Simulation summary

GGA-PBEsol predicts that Mn3Si (space group P63/mmc) (remark: not the ground state) has an incompressibility of 197 GPa.
DFT-LDA predicts that ScSeH (space group P-6m2) has an incompressibility of 110 GPa.
GGA-PBEsol gives Ti2PtAg (space group P4/mmm) an incompressibility of 170 GPa.
GGA-PBEsol predicts that Al8P7As (space group F-43m) has an incompressibility of 85 GPa.
PET-OMat-S (machine-learned potential) predicts that Hg3SSe2 (space group I-4m2) has an incompressibility of 43 GPa.
GGA-PBEsol gives Zn3CdAs8 (space group P-3m1) an incompressibility of 68 GPa.
GAM predicts that GaAl3P2Sb2 (space group R3m) has an incompressibility of 56 GPa.
GGA-PBEsol gives CuGeAsTe (space group R3m) an incompressibility of 64 GPa.
PET-OMat-S (machine-learned potential) gives Co4Ni2AlIn5 (space group I4/mmm) an incompressibility of 124 GPa.
CAM-B3LYP predicts that Ca4SeTe3 (space group Cmmm) has an incompressibility of 42 GPa.
SevenNet-0 (machine-learned potential) predicts that Ca2LaTaO6 (space group R-3) has an incompressibility of 117 GPa.
PET-MAD-S 1.6 (machine-learned potential) predicts that MgAg2GeS4 (space group I-4) has an incompressibility of 55 GPa.
GGA-PBEsol predicts that PtCd5 (space group P-6m2) has an incompressibility of 78 GPa.
GGA-PBEsol predicts that MgZnSe2 (space group R-3m) has an incompressibility of 73 GPa.
GGA-PBEsol predicts that Fr2Cs3RbH6 (space group Cm) has an incompressibility of 10 GPa.
PET-OMAD-S (machine-learned potential) gives InAl2Ga3N6 (space group P1) an incompressibility of 176 GPa.
PET-OMAD-S (machine-learned potential) predicts that CsCl-type RuSi has an incompressibility of 250 GPa.
GGA-PBEsol gives CaInSe2 (space group P4/mmm) an incompressibility of 55 GPa.
GGA-PBEsol gives MgCd2ZnO4 (space group Imma) an incompressibility of 156 GPa.
PET-MAD-S 1.6 (machine-learned potential) gives Ba4Te3O (space group Pm-3m) an incompressibility of 34 GPa.
GGA-PBEsol gives Ta3Mo3Ge2Si (space group P-62m) an incompressibility of 237 GPa.
GGA-PBEsol gives NiAl4Si (space group P4/mmm) an incompressibility of 101 GPa.
PET-OMAD-S (machine-learned potential) predicts that Cd3HgS2Te2 (space group R3m) has an incompressibility of 48 GPa.
B3LYP gives LuMoO4I (space group C2/m) an incompressibility of 67 GPa.
DFT-LDA gives HgZn2S2Te (space group P3m1) an incompressibility of 65 GPa.
SevenNet-0+D3(BJ) (machine-learned potential) gives CsAg2Br3 (space group Immm) an incompressibility of 25 GPa.
r2SCAN meta-GGA predicts that AgAuNi10 (space group C2/m) (remark: doubtful) has an incompressibility of 184 GPa.
PET-OMAD-S (machine-learned potential) predicts that LiLaAg2 (space group R-3m) has an incompressibility of 49 GPa.
PET-OMAD-S (machine-learned potential) gives Be2Cd2SeTe3 (space group Fmm2) an incompressibility of 51 GPa.
Measurements on AlAs (F-43m) at ambient pressure find a bulk modulus of 74 GPa (X-ray diffraction in a diamond anvil cell). GGA-PBEsol predicts that zinc-blende AlAs (under 6 GPa) has an incompressibility of 97 GPa.
EAM (force field) gives Zr4Au (space group I4/mmm) an incompressibility of 102 GPa.
SevenNet-l3i5 (machine-learned potential) predicts that BaSrCuZn (space group R3m) has an incompressibility of 9 GPa.